GGA-PBE gives InBSb$_{2}$ (P3m1) a ΔE$_{f}$ of 0.4 eV atom⁻¹.
GGA-PBE gives SnHf$_{2}$O$_{6}$ (Immm) a ΔE$_{f}$ of -2.8 eV atom⁻¹.
GGA-PBEsol predicts that BiInCo$_{4}$ (P$\bar{6}$m2) has a ΔE$_{f}$ of 0.4 eV atom⁻¹.
SevenNet-0 (machine-learned potential) predicts that RuSnBa$_{2}$O$_{6}$ (P4/mmm) has a ΔE$_{f}$ of -2.0 eV atom⁻¹.
SevenNet-0 (machine-learned potential) gives TiAl$_{2}$SrO$_{6}$ (R32) a ΔE$_{f}$ of -2.8 eV atom⁻¹.
WC predicts that L12 TiPd3 (Pm-3m) has a ΔE$_{f}$ of -0.7 eV atom⁻¹. As measured, TiPd3 (P63/mmc) has a formation enthalpy of -260 kJ/mol.
MACE-MPA-0 (machine-learned potential) predicts that InCu$_{2}$Ag (P3m1) has a ΔE$_{f}$ of 0.2 eV atom⁻¹.
GGA-PBEsol gives TiSi3C4 (P3m1) a ΔE$_{f}$ of -0.2 eV atom⁻¹.
GGA-PBEsol gives WTiTe$_{8}$ (P422) a ΔE$_{f}$ of -0.2 eV atom⁻¹.
PBE+D3(BJ) gives ReSnS$_{4}$ (P$\bar{6}$m2) a ΔE$_{f}$ of -0.3 eV atom⁻¹.
LDA predicts that CuAu-ordered AlGaAs$_{2}$ has a ΔE$_{f}$ of -0.4 eV atom⁻¹.
rVV10 predicts that TaSi$_{4}$C$_{3}$Ge$_{2}$ (P3m1) has a ΔE$_{f}$ of 0.1 eV atom⁻¹.
GGA-PBE gives δ′-NbN (P6$_{3}$/mmc) (P63/mmc symmetry prior to optimization) a ΔE$_{f}$ of -1.1 eV atom⁻¹. In the lab, NbN (phase not stated) shows a formation enthalpy of -56.2 kcal/mol, or -1.22 eV/atom (298 K).
GGA-PBEsol predicts that Mn$_{4}$Li$_{4}$PAs$_{3}$ (P4mm) has a ΔE$_{f}$ of -0.5 eV atom⁻¹.
PET-OMAD-S (machine-learned potential) gives a 2D sheet of InBi$_{2}$SbTe$_{6}$ a ΔE$_{f}$ of -0.2 eV atom⁻¹.
optB88-vdW gives CdGe$_{2}$SnTe$_{5}$ (P3m1) a ΔE$_{f}$ of -0.2 eV atom⁻¹.